r²SCAN predicts that B$_{3}$PAsSb (Cm, no. 8) (+0.8% uniaxial strain along [100]) has a total energy per atom referenced to zero strain of 0.885 meV atom⁻¹ and a σ$_{uniaxial}$ (tensile > 0) of 2.553 GPa.
LDA gives LaPdAuAg (R3m) a V/N of 21.0 Å^3/atom.
rVV10 gives LaHI$_{2}$ (R3m, no. 160) a lowest optical phonon frequency at Γ (imaginary shown as negative) of 69.49 cm^-1.
r²SCAN predicts that Sc3In2Al2N7 (R-3m) (-1% biaxial strain in the (0001) plane) has a lowest optical phonon frequency at Γ (imaginary shown as negative) of 77.39 cm^-1.
r2SCAN+SOC gives AgScSiSe$_{4}$ (I$\bar{4}$, no. 82) a heat of formation of -0.86 eV atom⁻¹.
r²SCAN gives Ta$_{2}$Ga (P6$_{3}$/mmc, no. 194) (remark: without LO-TO splitting) a highest optical phonon frequency at Γ of 236 cm^-1.
LDA gives LaPdGe$_{2}$Si (I4mm, no. 107) an average DOS within approximately ±0.2 eV of the Fermi level of 0.259 states/eV per atom.
HSE06 predicts that Ba$_{2}$SrLa$_{3}$Ca$_{6}$ (I4mm, no. 107) has a heat of formation of 0.07 eV atom⁻¹.
r2SCAN+D3(BJ)-ATM gives TiCu2Al (Fm-3m) (+2% biaxial strain in the (110) plane) a V/N of 13.6 Å^3/atom. When unstrained TiCu2Al (Fm-3m) is measured, the volume is 13.66 Å³/atom (diffraction).
HSE06 predicts that Ru3Zn (I4/mmm) has an average DOS within approximately ±0.2 eV of the Fermi level of 0.783 states/eV per atom, a mean Fermi speed of 5.333 10⁵ m/s, a Hill shear modulus of 102.9 GPa, a Hill-averaged Young's modulus of 274.4 GPa, an elastic stiffness coefficient c$_{11}$ of 367.1 GPa and an elastic stiffness coefficient c$_{12}$ of 263.6 GPa.
PBEsol gives La2Zn2AlGa (Cm) an incompressibility of 61 GPa.
LDA predicts that CaPtIn$_{5}$ (P4/mmm, no. 123) has a calculated band-gap energy of 0.00 eV.
PBEsol+D3(BJ)+U predicts that Mg$_{2}$CdZnTe$_{4}$ (I$\bar{4}$2m, no. 121) has a V/N of 30.9 Å^3/atom.
PBEsol gives Hf$_{2}$PdPt$_{5}$ (I4/mmm, no. 139) a heat of formation of -1.07 eV atom⁻¹.
r²SCAN predicts that Ta$_{3}$Cr (P4/mmm, no. 123) (-2% biaxial strain in the (100) plane) has a V/N of 16.1 Å^3/atom.
DD-PBE0 gives CO$_{2}$ (R$\bar{3}$m, no. 166) a calculated band-gap energy of 12.02 eV.
r2SCAN+SOC predicts that Rb$_{2}$SCl$_{6}$ (Fm$\bar{3}$m, no. 225) (on the lattice of Rb2SeCl6) has a calculated band-gap energy of 2.37 eV.
PBEsol gives MgHgZnSSe$_{2}$ (Cc, no. 9) (remark: doubtful) an ε(0) of 11.8.
PBEsol predicts that Cs$_{2}$CaCd$_{2}$Se$_{4}$ (C2/m, no. 12) (-3% biaxial strain in the (010) plane, other dimensions held) (remark: without LO-TO splitting) has a highest optical phonon frequency at Γ of 221 cm^-1.
PBEsol gives BaCdO$_{2}$ (R$\bar{3}$m, no. 166) an effective mass of electrons of 0.27 m₀.
HSE06 predicts that ZrIr$_{2}$As$_{2}$ (I4/mmm, no. 139) has a calculated band-gap energy of 0.00 eV.
r²SCAN gives SrCu$_{2}$In$_{2}$ (I4/mmm, no. 139) a heat of formation of -0.25 eV atom⁻¹.
vdW-DF2 gives InAlSe$_{3}$ (Cc, no. 9) a heat of formation of -0.82 eV atom⁻¹.
HSE06 gives Ca$_{4}$Al$_{3}$GaO$_{10}$ (C2/m, no. 12) an ω$_{max}$(Γ) of the simulation cell of 818.3 cm^-1 and a Ca$_{2}$Al$_{2}$O$_{5}$–Ca$_{2}$Ga$_{2}$O$_{5}$ mixing energy (Fmmm endmembers as reference) of 6.063 meV atom⁻¹.